{"compound": "PbSrTe2", "space_group": "R-3m", "method": "PBEsol", "remark": "doubtful", "lattice thermal conductivity across the c axis at 300 K [W/(m K)]": 1.939}
{"compound": "t-O2Zr", "measured": "thermal conductivity = 2.5 W/(m K) (tetragonal, ceramic, 293 K, Y2O3-stabilised (Y-TZP))", "method": "PBEsol", "remark": "doubtful", "lattice thermal conductivity across the c axis at 300 K [W/(m K)]": 6.234}
{"compound": "CdPb3S2Se2", "space_group": "R3m", "method": "PBEsol", "remark": "doubtful", "lattice thermal conductivity across the c axis at 300 K [W/(m K)]": 0.891}
{"compound": "alpha-GeTe", "space_group": "R3m", "system": "under biaxial strain of -2.4% in the (10-10) plane", "measured": "unstrained GeTe (R3m): thermal conductivity = 4.4 W/(m K), thermal conductivity = 1.75 W/(m K) (polycrystal, 295 K, less the electrons' part, laser flash)", "method": "r2SCAN", "remark": "doubtful: a label or description may not fit the structure that was computed", "lattice thermal conductivity across the c axis at 300 K [W/(m K)]": 3.287, "lattice thermal conductivity along the c axis at 300 K [W/(m K)]": 2.985}